tetragonal Sr2TiRuO6 (P4/mmm, No. 123), +1.2% biaxial strain in the (100) plane | r²SCAN | average volume per atom 12.3 Å³ per atom
trigonal AuCuIn2Sn4 (P-3m1, No. 164), -0.8% biaxial strain in the (10-10) plane | PBE+D3 | density of electronic states g(E) within roughly 0.2 eV on either side of the Fermi level 0.362 states/eV per atom
tetragonal SnCdTe2 (P4/mmm, No. 123) | PBEsol | a 4.337 Å | c-axis length 6.143 Å | ρ_calc 6.988 g/cm³ | avg. NN distance rNN 3.067 Å
trigonal AgInO2 (silver indium oxide) (P3m1, No. 156), at 4 GPa | PET-MAD-S 1.6 (machine-learned potential) | average volume per atom 15.5 Å³ per atom [measured: AgInO2 (R-3m) at ambient pressure: volume = 14.63 Å³/atom (diffraction)]